LDA run on Sr₂CaTa₃O₉ (Cmmm) finished: volume = 13 Å3/atom
GGA-PBE run on kieserite-type H₂CoSeO₅ finished: volume = 11 Å3/atom
GGA-PBEsol run on fluorite-type PtSn₂ finished: volume = 22 Å3/atom [lab value: volume = 22.25 Å³/atom (diffraction)]
PET-OMAD-S (machine-learned potential) run on BeLa₃PS₄ (P-43m), (001) plane strained biaxially by -1% finished: volume = 25 Å3/atom
r²SCAN run on Ti2NbGe6 (C222) finished: volume = 16 Å3/atom
SevenNet-0+D3(BJ) (machine-learned potential) run on 2H-SnS2 (P-3m1), -1.2% biaxial strain in the (0001) plane finished: volume = 22 Å3/atom
GGA-PBE run on BiTiO₃ (Pm-3m) finished: volume = 13 Å3/atom
SevenNet-0 (machine-learned potential) run on YScN₂ (C2/m) finished: volume = 13 Å3/atom
EAM (force field) run on TiCoNi₂Al₂ (Amm2), +1.6% [010] uniaxial strain (remark: doubtful: it relaxed to a cell whose proportions differ from the given one's by over 8%) finished: volume = 14 Å3/atom
LDA run on AgSbF₂Br₂ (P4mm) (remark: doubtful: it relaxed to a cell whose proportions differ from the given one's by over 8%) finished: volume = 18 Å3/atom
PET-OMAD-S (machine-learned potential) run on NbVN₂ (Pmm2) finished: volume = 10 Å3/atom
r²SCAN run on Hf₃Nb₂N₅ (R-3m), 12 GPa finished: volume = 11 Å3/atom